Computed values

Task: estimate the DFT-PBE result for NiAl2In (space group P2/m) (under biaxial strain of -2.4% in the (001) plane).
Answer: calculated band gap 0.00 eV

Task: estimate the DFT-PBE result for BaCoSO (space group Cmcm).
Answer: density of states within about 0.2 eV of the Fermi level 0.467 states/eV per atom, spin polarisation near the Fermi level -85.53 % and largest spin moment on one atom 2.350 μB
Experiment gives it an ordered moment of 2.75 μB (orthorhombic, BaZnSO type, for Co, neutron powder diffraction).

Q: What does DFT-PBE give for B20 FeSi (uniaxially strained by -3% along [001], zero transverse strain)?
A: The mean distance to the nearest neighbour is 2.259 Å, the shortest distance from Si to its first shell of neighbours is 2.259 Å and the longest distance from Si to its first shell of neighbours is 2.756 Å.

Task: estimate the PET-OMAD-S (machine-learned potential) result for P2Se5 (space group Fdd2) (under biaxial strain of -2.4% in the (100) plane).
Answer: volume 27.0 Å³ per atom
Experiment gives unstrained P2Se5 (P21/c) a volume of 26.97 Å³/atom (295 K, diffraction).

Task: estimate the DFT-PBEsol result for Pt3Zn3Sn2 (space group Pmm2) (+1% uniaxial strain along [100]).
Answer: density of states within about 0.2 eV of the Fermi level 0.289 states/eV per atom, energy relative to the unstrained cell 0.192 meV/atom and uniaxial stress, positive in tension 0.491 GPa

Task: estimate the AM05 result for CoAlO3 (space group R-3) (remark: doubtful).
Answer: hole mass (harmonic mean over directions) 4.059 m_e

Q: What does r²SCAN+D3(BJ) give for ZnSe?
A: The calculated band gap is 1.97 eV.
When it is measured, the band gap is 2.8 eV (cubic).

Task: estimate the DFT-PBEsol result for Cs2NaAgF6 (space group Fm-3m) (remark: without LO-TO splitting).
Answer: highest zone-center phonon frequency 426 cm⁻¹